DFT-r2SCAN predicts that WTiGe2 (space group Pmm2) (-0.75% uniaxial strain along [001]) has a unit cell dimension a of 3.136 Å, a b lattice parameter of 4.087 Å, a unit-cell edge length c of 4.874 Å, a density of 10.02 g/cm3, an average nearest-neighbour interatomic distance of 2.654 Å and a shortest W nearest-neighbour distance of 2.644 Å.
r²SCAN+rVV10 gives Zn5S3Se2 (space group R3m) an electron effective mass of 0.17 mₑ.
r²SCAN+D3(BJ) predicts that AsBi2ClLu2 (space group P3m1) (on the lattice of Y2Bi2AsCl) has a density of states within about 0.4 eV of the Fermi energy of 0.604 states/eV per atom.
DFT (LDA) gives TiPtSi2 (titanium platinum silicide) (space group Pmmm) a density of states within about 0.4 eV of the Fermi energy of 0.563 states/eV per atom.
optB88-vdW gives MoSe2TaTe2 (space group P-6m2) (+1.2% uniaxial strain along [1-100]) a computed E_gap of 0.00 eV.
DFT (LDA) predicts that CaCeCoO4 (calcium cerium cobalt oxide) (space group Aem2) has a density of 6.372 g/cm3, an average nearest-neighbour interatomic distance of 1.989 Å, a unit cell dimension a of 5.345 Å, a b lattice parameter of 5.176 Å, a unit-cell edge length c of 11.42 Å and an avg. NN distance at the Co site (4 neighbors) of 1.867 Å.
DFT-PBEsol predicts that ZnMnTe2 (space group Cm) has a V/N of 28.4 Å^3/atom.
DFT-PBEsol gives SrZrSb2 (strontium zirconium antimonide) (space group R-3m) (on the lattice of SrZrBi2) an average nearest-neighbour interatomic distance of 3.062 Å and an avg. NN distance at the Sb site (6 neighbors) of 3.154 Å.
HSE06@PBE predicts that ordered GaSe0.75S0.25 (space group P3m1) has a computed E_gap of 1.68 eV.
r²SCAN+rVV10 gives TaN (tantalum nitride) (space group P6_3/mmc) (-4.5% biaxial strain in the (0001) plane) a V/N of 10.0 Å^3/atom. Experiment gives unstrained TaN (P63/mmc) a volume of 9.89 Å³/atom (diffraction).
DFT-PBEsol gives In6Se7 (indium selenide) (space group P2_1/m) (-0.75% biaxial strain in the (100) plane) a computed E_gap of 0.00 eV. Experimentally, unstrained In6Se7 (P21/m) has a band gap of 0.52 eV (thermal activation of intrinsic conductivity).
DFT (LDA) gives a freestanding sheet of MoS5SeW2 a computed lowest direct bandgap of 1.683 eV.
DFT-PBEsol predicts that HgPtO2 (space group R-3m) has a computed E_gap of 0.00 eV.
WC gives a freestanding sheet of MnCl2 (manganese chloride) (on the lattice of MgCl2) a magnetic moment per atom of 1.67 μ_B/atom.
DFT-r2SCAN gives ordered Zr0.5Ti0.5N (space group R-3m) (at 20 GPa) a density of states within about 0.2 eV of the Fermi energy of 0.352 states/eV per atom.
GFN1-xTB (tight binding) gives ordered W0.25Mo0.75S1.75Te0.25 (space group P3m1) (-1% biaxial strain in the (0001) plane) a computed lowest direct bandgap of 1.212 eV.
DFT-PBE gives rutile O2Ti (+1.5% biaxial strain in the (100) plane) an E(ε) − E(0) of 4.804 meV atom⁻¹ and an average in-plane stress (tensile positive) of 4.822 GPa.
DFT-PBE gives the Ni-Cu compound NiCu3 (space group Pmmm) (-2.4% biaxial strain in the (001) plane) a V/N of 11.4 Å^3/atom.
DFT-r2SCAN gives ScZnInO4 (space group R3m) (+2.25% biaxial strain in the (11-20) plane) a computed lowest direct bandgap of 2.127 eV.
WC gives the Fe-Co-Pd-Ni compound Fe6CoPdNi2 (space group P4mm) a computed E_gap of 0.00 eV.
DFT (LDA) gives CPbSeSn (space group R3m) an enthalpy of formation of 0.62 eV atom⁻¹.
DFT-PBE predicts that Sc2Ta2GaAs (space group F222) (+1.6% biaxial strain in the (010) plane) has a unit cell dimension a of 5.366 Å, a b lattice parameter of 8.815 Å, a unit-cell edge length c of 9.463 Å, a density of 8.851 g/cm3, an average nearest-neighbour interatomic distance of 2.755 Å and a shortest As nearest-neighbour distance of 2.683 Å.
PET-OMAD-S+D3(BJ) (machine-learned potential) gives trigonal Te (remark: doubtful) an elastic stiffness constant C11 of 62.63 GPa, an elastic stiffness constant C12 of 46.05 GPa, an elastic stiffness constant C13 of 60.16 GPa, an elastic stiffness constant C33 of 68.21 GPa and an elastic stiffness constant C44 of 21.41 GPa. In experiments on it, the C11 is 32.7 GPa (trigonal, single crystal), the C12 is 8.45 GPa (single crystal), the C13 is 25.7 GPa (single crystal), the C33 is 72.2 GPa (trigonal, single crystal) and the C44 is 30.94 GPa (single crystal).
MACE-MPA-0 (machine-learned potential) gives Ge3MnTe4 (space group Cmmm) (remark: without LO-TO splitting) a highest-frequency Γ mode without LO–TO splitting of 161 cm-1.